tetragonal Au4TeSe5 in I4/m by HSE => computed band gap 0.00 eV
cubic BN in F-43m by DD-RSH-CAM => computed band gap 6.67 eV [experiment: band gap 6.0 eV (cubic, uncertainty 0.5 eV, X-ray emission spectra)]
tetragonal Mg2ZnO3 in I4/mmm, -2.4% uniaxial strain along [110] by HSE => computed band gap 4.28 eV
monoclinic NaAsS2 in Pm, on the lattice of NaSbS2 by WC => computed band gap 0.49 eV [experiment: unstrained NaAsS2 (P21/c): band gap 2.23 eV]
orthorhombic CdHgZn3S5 in Imm2 by DD-RSH-CAM => computed band gap 2.63 eV
YGaF6 in Fm-3m, +2% biaxial strain in the (001) plane by HSE => computed band gap 8.71 eV
Ag3AuSe2 in R32 by HSE => computed band gap 1.68 eV [experiment: Ag3AuSe2 (I4132): band gap 0.9 eV (powder, diffuse reflectance)]
orthorhombic MgCd3Se2Te2 in Cmm2 by PBEsol+D3 => computed band gap 1.04 eV